## Cd3Se2S [Cc]
DFT-r2SCAN results
largest eigenvalue of κ_lat (r2SCAN, phonon BTE, T = 300 K): 7.06 W/mK
isotope-pure κph at T = 300 K, averaged over directions (BTE, r2SCAN): 6.81 W/mK
four-phonon scattering rate of heat-carrying phonons normalized to their total rate at 300 K (Boltzmann equation, r2SCAN functional): 37.0 %
mean free path above which phonons carry half of the heat at 300 K (Boltzmann transport, r²SCAN): 230.4 nm
κL along a at 300 K (BTE, r2SCAN): 6.95 W/mK
lattice thermal conductivity along the b axis at 300 K (BTE, r2SCAN): 6.29 W/mK

## niobium arsenide (NbAs) [I4_1md]
r2SCAN+rVV10 results
remark: only rough, in a semimetal
ratio of the second-largest to the largest principal plasma energy: 1

## cubic BAs [F-43m]
r2SCANh results
total magnetic moment per atom: 0.00 Bohr magnetons per atom

## Cu2YSi2(112) surface [P4/nmm]
DFT-r2SCAN results
E_surf: 1.29 J m-2

## indium telluride chloride (InTeCl) [P2_1/c]
r2SCAN+rVV10 results
shear modulus: 11 GPa
Young's modulus: 27 GPa

## Sc4AsTe3 [P63/mmc]
r2SCAN+rVV10, with independent particles results
k_film(193 nm): 2.01
n_film(193 nm): 1.92

## Mn6RhPt [P4/mmm], (111) surface
DFT-r2SCAN results
E_surf: 1.87 J m-2

## Ga6Ba5O14 [Cmc2_1]
r2SCAN+rVV10 results
calculated energy band gap: 3.50 eV

## GaPSe2S2 [P222]
r2SCAN+rVV10 results
average volume per atom: 26.8 A^3/atom

## Zn6Mo [C2/m]
DFT-r2SCAN results
total magnetic moment per atom: 0.15 Bohr magnetons per atom

## Ru3Co(10-10) surface [P6_3/mmc]
DFT-r2SCAN results
E_surf: 2.84 J m-2

## Mg2PbSiP4 [I-4]
Boltzmann equation in r2SCAN results
proportion of κL due to wave-like phonon tunnelling at 300 K (Boltzmann equation, r2SCAN): 1.00 %
ratio of κL in the most conductive direction to that in the least conductive at 300 K (Boltzmann transport, r²SCAN): 1.12
minimum over directions of the lattice thermal conductivity κl at 300 K from r2SCAN Boltzmann transport: 11.59 W/mK
average frequency-normalised phonon linewidth at 300 K (Boltzmann transport, r2SCAN): 0.70 %
average lattice thermal conductivity at 300 K from the Boltzmann transport equation with r2SCAN: 12.51 W/mK

## PdK2C2 [P-3m1]
DFT-HSE06 results
calculated smallest direct gap: 2.31 eV
calculated Eg^SOC: 2.21 eV
density ρ: 2.86 g/cm^3
formation energy ΔEcp relative to the most competing phases: -5 meV atom⁻¹
expt.: smallest direct gap = 2.55 eV (powder, diffuse reflectance), optical gap = 2.55 eV (at the absorption edge's inflection point, at an unstated temperature, by diffuse reflectance, on a powder)

## AuAgS [P2_1/m]
DFT-HSE06 results
calculated smallest direct gap: 1.08 eV

## Hf3GaC2 [P63/mmc]
phonons alone in r2SCAN, at 300 K results
r2SCAN electron mean free path at 300 K: 11.6 nm

## MoYN3 [C2/c]
DFT-HSE06 results
smallest vertical energy difference, up to 5 eV, between the electron band and the next band near the conduction band edge in HSE06: 0.00 eV

## SbSe2 [Cmc2_1]
phonons at Γ and the response to a field (r2SCAN+rVV10) results
static dielectric constant εs (AMSET input): 104.4
polar phonon effective energy ħω_eff: 17 meV

## Ti2GaN [P63/mmc]
DFT-r2SCAN results
λep⟨(ħω)²⟩ in r²SCAN, including any correction for spin–orbit coupling: 414 meV²
logarithmic average phonon frequency ω_log in r2SCAN, including any spin-orbit correction: 28.4 meV

## CrVO4-type indium phosphate
B3LYP, of the electrons alone, at long wavelengths results
double refraction: 0.029
RI: 1.714
expt.: refractive index = 1.608 (orthorhombic, least principal value)

## AlTi3N4 [Pm-3m]
r2SCAN, from the Fermi surface results
average unscreened plasma frequency: 6.63 eV

## CsAg3Te2 [C2/m]
r2SCAN+rVV10 results
density ρ: 6.70 g/cm^3
formation energy ΔEcp relative to the most competing phases: -22 meV atom⁻¹
atomisation energy per atom: 3.03 eV/atom

## half-Heusler SnPtHf
an optimally tuned hybrid (PBE-based) results
tuned short-range exact-exchange admixture: 15.6 %
⟨r²⟩ − ⟨r⟩² of the Wannier function used for tuning: 5.58 Å²

## InAsTe3 [Cm], nonmagnetic calculation
r2SCAN+rVV10 results
heat of formation: -0.18 eV/atom

## CsCl-type RuHf
DFT-r2SCAN results
shear modulus: 109 GPa
Young's modulus: 278 GPa